First-principles data

C15 ZrCr₂ [Fd3̄m, No. 227] by BLYP → a-axis lattice constant 7.209 Å [experiment: a = 7.215 Å (diffraction)]
HoPO4 [I41/amd] by MS2 → formation energy from the elements -3.12 eV/atom [experiment: formation enthalpy -1972 kJ/mol, or -3.406 eV/atom (powder, 298.15 K, oxide-melt solution calorimetry)]
P₂Se₅ [P2₁/c, No. 14] by OFR2 → formation energy from the elements -0.01 eV/atom
Lu2O3 [Ia-3] by HSE06 → formation energy from the elements -3.68 eV/atom [experiment: formation enthalpy -1877 kJ/mol (powder, 298.15 K, assessed combustion calorimetry)]